With PBEsol, we obtain for tetragonal Ba3ZrTi2O9 in P4mm a calculated bandgap energy of 1.84 eV. With PBE+D3(BJ), we obtain for monoclinic ordered Sb2S1.5Se1.5 in Pm (under uniaxial strain of +1% in the [010] direction) a calculated smallest valence-to-conduction band gap at the same k-point of 0.870 eV. In the lab, Sb2S1.5Se1.5 (alloy, Pnma) shows a band gap of 1.33 eV (nanostructure, optical absorption). Calculations on anatase titanium dioxide ((001) biaxial strain, ε_∥ = +2.4%, ε_⊥ = 0) with GFN1-xTB (tight binding) (remark: doubtful) yield an average electron effective mass of 1.19 mₑ. When unstrained TiO2 (anatase, I41/amd) is measured, the electron mass is 1 m_e (single crystal). With r²SCAN, we obtain for hexagonal LaFe3Si2 in P6/mmm (magnetic ordering: ferromagnetic) (remark: doubtful: it includes the strain energy of another functional's geometry) a ΔH_f of -0.25 eV per atom. With LDA, we obtain for a 2D slab of antimony(III) telluride (uniaxial strain of +1.6% parallel to the shortest primitive vector, no Poisson relaxation) a strain energy E_s of 1.664 meV per atom and a σ_2D (uniaxial, tensile positive) of 1.064 N/m. Calculations on monoclinic Ga2AlAs3 in Cm with AM05 yield a calculated bandgap energy of 0.48 eV. With PET-MAD-S 1.6 (machine-learned potential), we obtain for cooperite (platinum(II) sulfide) ((001) biaxial strain, ε_∥ = +1.5%, ε_⊥ = 0) (remark: without LO-TO splitting) a highest phonon wavenumber at q = 0 (without LO–TO splitting) of 461 cm-1. Calculations on hexagonal Na2Pt in P63/mmc with PBEsol yield an average nearest-neighbour interatomic distance of 2.881 Å, an a-axis length of 4.882 Å, a length of lattice vector c of 6.010 Å and a mean first-shell distance at the Na site of 3.106 Å.